[MS1] AsCsS₃ (#71): volume = 35.1 Å³/atom
[DFT (LDA)] silicon disulfide (#14): volume = 21.3 Å³/atom [lab value: SiS2 (I-42d): volume = 21.34 Å³/atom (diffraction)]
[PET-OMat-S (machine-learned potential)] Na₂SSb₂Se₃ (#6): volume = 25.7 Å³/atom
[hybrid DFT (HSE06)] IrO₄Ru (#109): volume = 10.3 Å³/atom
[DFT (PBEsol)] B₄FeMn₃ (#7): volume = 8.0 Å³/atom
[PET-OMat-S (machine-learned potential)] C₂Cu₂N₂SSe (#6): volume = 18.8 Å³/atom
[WC] As₂MgP₂ (#14): volume = 21.3 Å³/atom
[DFT (PBEsol)] In₂PtSr (#11): volume = 23.9 Å³/atom
[PET-OMat-S (machine-learned potential)] VNbO4 (Cmm2): volume = 11.7 Å³/atom
[MACE-MPA-0 (machine-learned potential)] Fe₂Hf₃Si₄ (#12): volume = 14.9 Å³/atom
[DFT (PBEsol)] TaRhNi2 (P4/mmm): volume = 12.7 Å³/atom
[DFT (r2SCAN)] Br₁₀Rb₃S₂Ta₂Tl (#25): volume = 32.3 Å³/atom
[DFT (r2SCAN)] Ti3Nb3Ta2C6 (Pm): volume = 12.1 Å³/atom
[DFT (PBEsol)] LuPdAl (P-62m): volume = 18.5 Å³/atom
[DFT (PBEsol)] Y4GaScN6 (C2/m): volume = 13.1 Å³/atom
[PET-OMat-S (machine-learned potential)] FePt₂ (#189): volume = 14.4 Å³/atom
[OFR2] A15 Nb3Al (Pm-3n): volume = 17.1 Å³/atom
[DFT (PBEsol)] Au₂K₄PSb (#38): volume = 30.3 Å³/atom
[DFT (PBEsol)] Ge₃Ni₅Pd (#38): volume = 12.1 Å³/atom
[MACE-MPA-0+D3(BJ) (machine-learned potential)] O₃SiSn (#63): volume = 12.2 Å³/atom
[DFT (r2SCAN)] Zr2Sb (I4/mmm): volume = 22.7 Å³/atom
[hybrid DFT (HSE06)] As₄Ga₃In₂P (#44): volume = 24.5 Å³/atom
[PET-OMAD-S+D3(BJ) (machine-learned potential)] Al₄As₃In₂P₃ (#8): volume = 22.6 Å³/atom
[BEEF-vdW] LaPd₂Zn₂ (#69): volume = 20.4 Å³/atom
[DFT (PBEsol)] Ag₃BrI₂ (#44): volume = 31.9 Å³/atom
[DFT (r2SCAN)] CuNb₆P₂ (#189): volume = 16.0 Å³/atom
[DFT (r2SCAN)] Ge₂Nb₂PdPt (#26): volume = 15.9 Å³/atom
[MACE-MPA-0 (machine-learned potential)] FeIr5In4 (P4/mmm): volume = 16.4 Å³/atom
[DFT (r2SCAN)] C₃GeSi₇Sn (#8): volume = 15.7 Å³/atom
[MACE-MPA-0 (machine-learned potential)] PrMnSi (P4/nmm): volume = 20.5 Å³/atom
[PET-OMAD-S (machine-learned potential)] HfNTa₂ (#129): volume = 14.8 Å³/atom
[DFT (PBEsol)] lanthanum niobate (#36): volume = 13.4 Å³/atom [lab value: LaNbO4 (C2/c): volume = 13.95 Å³/atom (diffraction)]